Computed values

Sc3Y2N5 [I4/mmm]; TPSS (remark: doubtful: it includes the strain energy of another functional's geometry); energy of formation -1.9 eV/atom
MgZnO2 [Cm], -2% biaxial strain in the (001) plane; rigid-ion Morse (force field); volume 12 Å³/atom
CdZnS2 [P3m1]; PBE+D3(BJ); mean electron mass 0.15 m_e
face-centered cubic elemental rhodium; GFN1-xTB (tight binding); shear modulus (Hill average) 83.35 GPa; Young's modulus (Hill average) 218.5 GPa; elastic constant C11 295.5 GPa; elastic constant C12 140.9 GPa; elastic constant C44 87.65 GPa; Poisson's ratio (Hill average) 0.311; vs expt.: shear modulus 150 GPa (fcc), Young's modulus 370 GPa, C11 413 GPa (fcc, 300 K), C12 193.5 GPa (single crystal, 300 K), C44 184 GPa (fcc, 300 K), Poisson's ratio 0.26 (fcc, 293 K)